Simulation summary

crystal, space group, case, theory, remark, result, measured
anti-Ruddlesden-Popper Ca4Sb2O, -, under biaxial strain of -2% in the (001) plane, PET-OMat-S (machine-learned potential), -, energy relative to the unstrained structure 7.054 meV/atom; average in-plane stress (tensile positive) -2.282 GPa, -
cubic Cd2C, Fm-3m, -, AM05, -, "near-Fermi-level density of states (DOS, window half-width ≈ 0.2 eV) 0.121 states/eV per atom", -
hexagonal VTaSe4, P-6m2, alternating spin-up and spin-down (0001) planes, PBE+D3(BJ), -, "near-Fermi-level density of states (DOS, window half-width ≈ 0.4 eV) 0.535 states/eV per atom; maximum local spin moment 0.948 μB; ΔE with respect to the FM-initialized state 5.30 meV per V atom", -
orthorhombic Cd3PAs, Cmme, -, PET-MAD-S 1.6 (machine-learned potential), -, average volume per atom 24.8 Å³ per atom, -
Pt2GeSi, Pmn21, -0.75% uniaxial strain along [010], GGA-PBEsol, -, maximum first-shell bond length around germanium 2.944 Å; strain averaged over the two transverse directions 0.268 %, -
cubic AgInCr4Se8, F-43m, under biaxial strain of -0.75% in the (111) plane, GGA-PBEsol, -, net magnetic moment μ 0.85 μB per atom, -
tin diselenide, -, "free-standing 2D crystal, under an in-plane biaxial strain of +1%", RPBE, -, ionization energy 5.88 eV, -
ZrSe2, P42/nmc, -, PBE+D3(BJ), -, calculated Eg (direct) 0.510 eV, ZrSe2 (P-3m1): smallest direct gap = 1.61 eV
In4Se3S, P3m1, -, PET-OMAD-S+D3(BJ) (machine-learned potential), -, E_f -0.46 eV atom⁻¹, -
cubic CsO4Cl, F-43m, -, SevenNet-l3i5 (machine-learned potential), -, average volume per atom 22.0 Å³ per atom, volume = 21.01 Å³/atom (diffraction)
rhombohedral TiBiFe2O6, R3, +2.4% [1-100] uniaxial strain, HSE, not the ground state, maximum local spin moment 3.926 μB, -
orthorhombic Hf3Ti3NiAl2, Amm2, -, GGA-PBE, -, average volume per atom 18.1 Å³ per atom, -
monoclinic Sc3AlN4, C2/m, under biaxial strain of -1.6% in the (001) plane, HSE, -, calculated bandgap energy 1.25 eV, -
tetragonal Pd2Pt3, I4/mmm, -, GGA-PBE, -, "near-Fermi-level density of states (DOS, window half-width ≈ 0.2 eV) 1.984 states/eV per atom", -
InSbSeTe2, R3m, -, PET-MAD-S 1.6+D3(BJ) (machine-learned potential), -, single-crystal elastic constant C44 7.35 GPa, -
monoclinic ReMoO5, Cc, under 4 GPa pressure, GGA-PBE, -, unit-cell parameter a 12.68 Å; b 4.797 Å; cell parameter along the c axis 5.388 Å; volumetric mass density 7.497 g/cm3; average nearest-neighbor distance ⟨dNN⟩ 1.879 Å; shortest center-to-vertex distance in the Re coordination polyhedron 1.838 Å, -
TaN, P-6m2, on the lattice of VN, LAK, -, "near-Fermi-level density of states (DOS, window half-width ≈ 0.2 eV) 0.032 states/eV per atom", -
orthorhombic Co3Pd, Imm2, -, MEAM (force field), without LO-TO splitting, maximum zone-center phonon frequency (no LO-TO splitting) 327 1/cm, -
triclinic CdHg5Se6, P1, -, r²SCAN, -, harmonic mean of the directional hole effective masses 1.319 m_0, -
tetragonal Pb2HfZrO6, P4mm, under biaxial strain of -1.6% in the (110) plane, r²SCAN, -, calculated bandgap energy 2.63 eV, -
hexagonal silicon carbide, P-6m2, "uniaxially strained by +2% along [1-100], zero transverse strain", HSE, -, calculated Eg (direct) 2.618 eV, "unstrained SiC (cubic, F-43m): smallest direct gap = 6.0 eV (300 K)"
cubic NaSrIn3P4, P-43m, under biaxial strain of +2% in the (001) plane, GGA-PBE, -, energy relative to the unstrained structure 4.517 meV/atom; average in-plane stress (tensile positive) 1.276 GPa, -
tetragonal PbZnSnSe4, I-4, +1% [001] uniaxial strain, r²SCAN, -, energy relative to the unstrained structure 0.249 meV/atom; applied uniaxial stress (σ > 0 for tension) 0.255 GPa, -
orthorhombic Sn3SO6, Cmcm, -, r²SCAN+rVV10, -, me* 1.39 m_0, -
tetragonal scandium tantalate, I4_1md, -, r²SCAN, -, harmonic mean of the directional hole effective masses 2.218 m_0, -
gamma-lithium phosphate, -, under biaxial strain of -3% in the (001) plane, HSE06@PBE, -, calculated Eg (direct) 7.961 eV, "unstrained Li3PO4 (γ, Pnma): band gap = 8.0 eV (single crystal)"
tetradymite-type Sb2SeTe2, R-3m, +2.25% [11-20] uniaxial strain, PBE+D4, -, average volume per atom 30.4 Å³ per atom, "unstrained Sb2SeTe2 (R-3m): volume = 30.32 Å³/atom (302 K, diffraction)"
rhombohedral Zn2InGa3O8, R-3m, -, MACE-MPA-0 (machine-learned potential), -, G_Hill 69.00 GPa; Hill Young's modulus EH 180.8 GPa; single-crystal elastic constant C11 262.3 GPa; single-crystal elastic constant C12 114.9 GPa; single-crystal elastic constant C13 97.30 GPa; single-crystal elastic constant C33 285.7 GPa, -
Ge5SiN8, R-3m, -, PET-MAD-S 1.6 (machine-learned potential), -, average volume per atom 9.6 Å³ per atom, -
rhombohedral ScInO3, R32, "uniaxially strained by +1.6% along [11-20], zero transverse strain", PET-OMAD-S (machine-learned potential), -, energy relative to the unstrained structure 2.728 meV/atom; applied uniaxial stress (σ > 0 for tension) 4.463 GPa, -
monoclinic In2GaAs3, Cm, "ordered, space group Cm", GGA-PBE, -, average volume per atom 27.6 Å³ per atom, -
monoclinic Ni3Sn4, C2/m, -1% [001] uniaxial strain, MACE-MPA-0 (machine-learned potential), -, average volume per atom 18.3 Å³ per atom, unstrained Ni3Sn4 (C2/m): volume = 17.86 Å³/atom (diffraction)